Simulation summary

Crystal & Space group & System & Method & Remark & Result & experiment \\
\hline
rock-salt AgF & Fm-3m & - & r2SCAN+D4 & - & frequency of the q = 0 transverse optical mode 200 cm^-1 & zone-centre TO phonon = 5.1 THz (NaCl structure) \\
rock-salt lead selenide & - & - & r2SCAN0 & - & maximum Gamma-point phonon wavenumber with the LO-TO correction 156 cm^-1; zone-center LO phonon frequency 156 cm^-1 & zone-centre LO phonon = 133 cm⁻¹ (NaCl type, 300 K) \\
H-phase AlTi2C & - & - & r2SCAN+D4 & without LO-TO splitting & highest phonon wavenumber at q = 0 (without LO–TO splitting) 655 cm^-1 & - \\
defect chalcopyrite mercury gallium selenide & #82 & - & r2SCAN meta-GGA & - & lattice constant c 10.845 angstrom & a = 5.715, c = 10.78 Å (defect chalcopyrite, 298 K) \\
orthorhombic perovskite strontium hafnate & #62 & r2SCAN-optimized structure & G0W0 and the Bethe-Salpeter equation, for the lowest exciton, which may be dark or indirect & - & calculated optical gap 6.00 eV & SrHfO3 (Pnma): band gap = 6.1 eV (film, spectroscopic ellipsometry) \\
tungsten oxytetrachloride (WOCl4) & #79 & - & PBE0 & - & atomic volume 30.7 Å^3/atom & volume = 23.94 Å³/atom (diffraction) \\
zinc selenide (ZnSe) & - & - & revPBE & - & C33 74.5 GPa; C44 35.5 GPa; C66 35.5 GPa & C44 = 44.1 GPa (298 K) \\
B2 FeTi & - & - & PBE0 & - & atomic volume 14.5 Å^3/atom & volume = 13.18 Å³/atom (diffraction) \\